Computed values

Q: What does HSE06 give for RbFeSiO₄ [C2]?
A: The computed energy gap is 3.86 eV.

Q: What does r²SCAN give for AgF₂ [I2₁2₁2₁]?
A: The computed energy gap is 0.81 eV.
Experiment gives AgF2 (alpha-AgF2, Pbca) a band gap of 2.2 eV (ceramic, spectroscopic ellipsometry).

Q: What does r²SCAN give for Ca₃Sc₂Si₃O₁₂ garnet?
A: The volume per atom is 11.5 Å³ per atom.
In the lab, it shows a volume of 11.49 Å³/atom (diffraction).

Task: estimate the r²SCAN result for Ti₂ReO₆ [P4₂/mnm].
Answer: magnetic moment 0.00 μ_B/atom

Q: What does PBEsol give for TiNbFe₄Sn₂ [P4/mmm]?
A: The crystallographic density D_x is 9.13 g/cm^3 and the D(E_F) is 0.51 per eV per atom.

Q: What does r²SCAN give for the (100) surface of Mn₃FeB₂ [Fmm2]?
A: The surface energy σ is 2.85 J/m^2.

Task: estimate the r²SCAN result for ScZn2 [P63/mmc].
Answer: enthalpy of formation -0.39 eV/atom

Q: What does r²SCAN give for the (301) surface of Pd₈Sb [I4/mmm]?
A: The surface energy σ is 1.35 J/m^2.

Q: What does r²SCAN give for SrCo2NbN3 [Cmcm]?
A: The enthalpy of formation is -0.68 eV/atom.

Task: estimate the r²SCAN+U result for Cu₃Co₄O₇ [R3m].
Answer: largest local moment 2.31 μ_B, magnetization 0.00 T and E(lowest non-FM order) − E(FM) -128 meV per magnetic atom

Task: estimate the r²SCAN+rVV10 result for Mg₂NiP₂ [I-42d].
Answer: volume per atom 15.7 Å³ per atom

Task: estimate the HSE06 result for LiFeSe₂ [Pna2₁].
Answer: computed direct band gap 2.21 eV

Task: estimate the r²SCAN result for SrMo2O6 [Pnma].
Answer: enthalpy of formation -2.47 eV/atom

Task: estimate the r²SCAN result for Cr₂W₂O₉ [R-3c].
Answer: enthalpy of formation -2.33 eV/atom

Task: estimate the r²SCAN result for Y₂MgO₄ [P2₁/m].
Answer: crystallographic density D_x 4.46 g/cm^3, ΔE vs. competing phases 122 meV/atom and cohesion energy 6.54 eV/atom

Task: estimate the r²SCAN result for Ba2La2MgIr2O12 [R-3] (remark: the magnetic order is undecided).
Answer: largest local moment 1.07 μ_B and magnetization 0.00 T

Task: estimate the r²SCAN+DMFT at 600 K with a fixed double counting result for VRu₃Ge₂ [P-3m1] (double counting: fixed, bands: r2scan, kelvin: 600).
Answer: proportion of states on the magnetic ions at the poorer edge of the DMFT band gap, defined as 0 if the gap is absent or set by a broad band 0.00 %

Q: What does r²SCAN give for ScMg₂Si₂ [P2₁/c]?
A: The volume per atom is 19.8 Å³ per atom.

Q: What does r²SCAN give for Si₃B₂₂C₄ [Cm]?
A: The enthalpy of formation is -0.04 eV/atom.

Task: estimate the r²SCAN+rVV10 result for CuCo₂Se₃ [P2/m].
Answer: largest local moment 2.06 μ_B, magnetization 0.00 T, unsigned degree of spin polarisation at E_F 0.00 % and E(lowest non-FM order) − E(FM) -40 meV per magnetic atom

Q: What does r²SCAN give for the (011) surface of Ca₂RuSbO₇ [Imma] (remark: may be polar)?
A: The surface energy σ is 1.40 J/m^2.

Q: What does r²SCAN give for Cu₅AlO₄ [P-1]?
A: The crystallographic density D_x is 6.38 g/cm^3, the ΔE vs. competing phases is 45 meV/atom, the cohesion energy is 4.62 eV/atom and the D(E_F) is 0.10 per eV per atom.

Q: What does diffusion Monte Carlo on cohesion (with LDA's fixed nodes, against r²SCAN) give for Na₂BaMgI₆ [P2₁]?
A: The cohesive energy correction ΔE_coh from diffusion quantum Monte Carlo is 0.05 eV/atom.

Task: estimate the r²SCAN+U result for ZnFe₂Mo₂O₁₀ [P3m1].
Answer: enthalpy of formation -1.71 eV/atom